First-principles data

At the DSH level, MgZn$_{7}$S$_{5}$Se$_{3}$ (#156) shows a theoretical largest E$_{g}$ near the Fermi energy of 3.270 eV and a theoretical HOMO-LUMO gap of 3.270 eV. At the GGA-PBEsol level, substitutional P on the Si site (site 2 of 2) in Ge$_{9}$Si$_{2}$C (#156) (1 in 6) shows a near-Fermi-level density of states (DOS, window half-width ≈ 0.4 eV) of 0.168 states/eV per atom. According to PET-OMat-S (machine-learned potential), a sheet of Nb2CSe2 (P-3m1) (1 layer) (remark: doubtful: it includes the strain energy of another functional's geometry) has a formation energy per atom of -0.8 eV per atom. According to rev-vdW-DF2, an ultrathin sheet of TlBr (#63) (1 layer) has a valence band maximum below the vacuum level of 5.5 eV. At the PET-MAD-S 1.6 (machine-learned potential) level, Sc$_{2}$Cu$_{2}$Sn (#127) shows a bulk elastic modulus of 81 GPa. At the GGA-PBEsol level, substitutional Sr on the Ba site (7-fold site) in Ba$_{2}$MgAs$_{2}$ (#36) (1 in 12) shows a ΔE$_{sub}$ of -0.1 eV. At the r2SCAN meta-GGA level, FeCu$_{4}$S$_{4}$ (#121) shows a near-Fermi-level density of states (DOS, window half-width ≈ 0.4 eV) of 0.356 states/eV per atom, a DOS spin polarization near E$_{F}$ of 60.96 % and a max. atomic spin moment m$_{s}$ of 3.262 Bohr magnetons. According to SCAN, neutral O at an interstitial site in KRhTe$_{2}$ (#166) (28-atom cell, from the pure elements) (remark: doubtful: it includes the strain energy of another functional's geometry) has a formation enthalpy of -2.1 eV. At the HSE06 hybrid DFT level, the (010) surface of Sr2Cu (C2/m) (6.4 Å film) (remark: doubtful) shows a near-Fermi-level density of states (DOS, window half-width ≈ 0.2 eV) of 0.621 states/eV per atom. At the GGA-PBEsol level, W2Mo4RuIr (Pmmm) shows a bulk elastic modulus of 310 GPa. At the PBEsol+DMFT level, CrCo$_{5}$As (#123) shows a maximum dynamically screened moment of a d shell in the paramagnetic state of 0.518 Bohr magnetons and a largest instantaneous d-shell magnetic moment of 2.112 Bohr magnetons. At the r2SCAN meta-GGA level, a neutral Se-on-Be antisite (site 2 of 2) in Be3ZnS2Se2 (Cmm2) (32-atom cell) shows a theoretical largest E$_{g}$ near the Fermi energy of 1.368 eV and a theoretical HOMO-LUMO gap of 1.368 eV. At the HISS level, the (100) Mg$_{5}$LaY$_{2}$ surface (#139) (13.2 Å film) (remark: doubtful: it includes the strain energy of another functional's geometry) shows an E$_{surf}$ of 1.0 J/m². According to HSE06 hybrid DFT, a (100) slab of Ti$_{2}$Pt$_{2}$In (about 7 Å thick (on the ordered crystal's own axes)) has a WF of 4.1 eV. According to DFT-LDA, MoSSe (#58) has a theoretical energy band gap of 0.9 eV. Experimentally, MoSSe (P3m1) has a band gap of 1.96 eV (film, 1 layer, 13 K, scanning tunnelling spectroscopy). At the SCAN level, substitutional Ge on the Bi site in α-LiBi (1 in 16) shows a near-Fermi-level density of states (DOS, window half-width ≈ 0.4 eV) of 0.331 states/eV per atom. According to BLYP, BaSrCl4 (R-3m) has a harmonic mean of the directional hole effective masses of 1.285 m_0. According to HSE06 hybrid DFT, the (110) LaPtGe$_{3}$ surface (#10) (12.0 Å film) (remark: doubtful: it includes the strain energy of another functional's geometry) has an E$_{surf}$ of 0.9 J/m². According to PET-OMAD-S (machine-learned potential), the (001) Mg$_{2}$IrZn$_{2}$ surface (#15) (9.9 Å film) has an E$_{surf}$ of 1.3 J/m². According to r2SCAN meta-GGA, the (010) K$_{2}$Li$_{2}$ThS$_{4}$ surface (#12) (8.2 Å film) has an E$_{surf}$ of 0.8 J/m². At the GGA-PBEsol level, the (110) LiSb$_{3}$O$_{4}$Cl$_{2}$ surface (#38) (3.7 Å film) shows an electron affinity χ of 2.8 eV. According to r2SCAN+D3(BJ), Ge substituting for As in BaZrAs2O8 (P-3) (1 in 6) has a net μ$_{spin}$ per cell of 1 Bohr magnetons and a max. atomic spin moment m$_{s}$ of 0.520 Bohr magnetons. At the r2SCAN meta-GGA level, substitutional Cd on the Zn site (next to 4 Mg and 8 Pt) in ordered Mg$_{0.25}$Zn$_{0.75}$Pt (#139) (1 in 15) shows a lattice constant a of 4.086 Å, a lattice parameter c of 13.99 Å, an average distance from the dopant site to its 12 nearest neighbors of 2.822 Å and a volumetric strain based on volume per atom of 1.108 %. According to r2SCAN meta-GGA, I substituting for Te (next to 3 Cu and 2 Ti) in a sheet of Cu2TiTe3 (16.7% I) (remark: doubtful) has a WF of 4.0 eV. According to HSE06 hybrid DFT, a neutral Zn vacancy in TaFe4Zn (F-43m) (24-atom cell, from the pure elements) (remark: doubtful: it includes the strain energy of another functional's geometry) has a formation enthalpy of 2.8 eV. At the HSEsol level, a neutral Y vacancy defect in Y$_{2}$PdGa$_{7}$ (#115) (30-atom cell) shows a near-Fermi-level density of states (DOS, window half-width ≈ 0.4 eV) of 0.250 states/eV per atom. According to HSE12s, TaNbW6 (P4/mmm) has a near-Fermi-level density of states (DOS, window half-width ≈ 0.4 eV) of 0.344 states/eV per atom. According to r2SCAN meta-GGA, substitutional Sn on the In site (site 3 of 3) in Cu$_{4}$In$_{3}$AlSe$_{8}$ (#1) (1 in 6) (remark: doubtful) has a ΔE$_{sub}$ of 1.4 eV. At the PBEsol+DMFT level, V2MoWO10 (P-4) shows a maximum dynamically screened moment of a d shell in the paramagnetic state of 0.891 Bohr magnetons and a largest instantaneous d-shell magnetic moment of 1.599 Bohr magnetons. According to HSE06+BSE, the (001) YAgSe$_{2}$ surface (#19) (6.8 Å film) has a binding energy of the first direct exciton of 0.972 eV and an energy of the first bright exciton of 2.342 eV. According to HSE06 hybrid DFT, Zr$_{4}$TaNbSi$_{4}$ (#83) has a near-Fermi-level density of states (DOS, window half-width ≈ 0.4 eV) of 0.347 states/eV per atom. At the rev-vdW-DF2 level, Ta$_{8}$CrMo$_{11}$C$_{8}$N$_{12}$ (#156) shows a near-Fermi-level density of states (DOS, window half-width ≈ 0.4 eV) of 0.254 states/eV per atom.